DFT results

cubic ordered Mg0.75Cd0.25S (#215) / LDA / average volume per atom: 22.8 Å³ per atom
rhombohedral Na4P2Ra (#166), -3% strain applied along the [1-100] axis / N12-SX / average volume per atom: 25.2 Å³ per atom
rhombohedral CaCuGaSr (#160) / r2SCAN / volumetric mass density: 3.513 g/cm³ / average nearest-neighbor distance: 2.831 angstrom / a: 4.335 angstrom / c: 22.74 angstrom / average nearest-neighbor distance at the 3-coordinate Cu site: 2.503 angstrom
rhombohedral RbIBr2 (rubidium dibromoiodide) (#166) / MS1 / me*: 1.01 m₀
D022 Ni3V / PBEsol / average volume per atom: 10.8 Å³ per atom; vs experiment: volume 11.31 Å³/atom (diffraction)
RbBrF2 (R-3m) / PBEsol / static dielectric constant: 5.4
monoclinic AtBrHf2N2 (#15) / r2SCAN+D3(BJ) / average distance between At and its 2 nearest neighbours: 3.028 angstrom / average distance between Br and its 2 nearest neighbours: 2.737 angstrom
cubic OSc3Ta (#221) / r2SCAN / electron-phonon resistivity at 300 K: 86.5 μΩ cm
Mg2CdZn2Se5 (Imm2) / PET-OMat-S (machine-learned potential) / GH: 19.49 GPa / aggregate Young's modulus Y (VRH): 51.56 GPa / νH: 0.323 / longitudinal sound velocity vl (polycrystalline): 4.133 km/s / polycrystalline shear wave velocity: 2.114 km/s / θD^el: 237.6 K
monoclinic Cl2HgO2SnSr (#8) / r2SCAN (remark: without LO-TO splitting) / maximum zone-center phonon frequency (no LO-TO splitting): 558 cm⁻¹
Bi3GaO (Pm-3m) / MS2 / near-Fermi-level density of states (DOS, window half-width ≈ 0.4 eV): 0.715 states/eV per atom
orthorhombic Ta2O5 (tantala) (#59), -1.6% equibiaxial strain in (100) / r2SCAN / a: 3.883 angstrom / unit-cell parameter b: 12.79 angstrom / c: 3.814 angstrom / volumetric mass density: 7.743 g/cm³ / average nearest-neighbor distance: 1.923 angstrom / distance from oxygen to the closest atom in its first coordination shell: 1.886 angstrom; vs experiment: unstrained Ta2O5 (phase not stated): density 8.2 g/cm³ (given as specific gravity)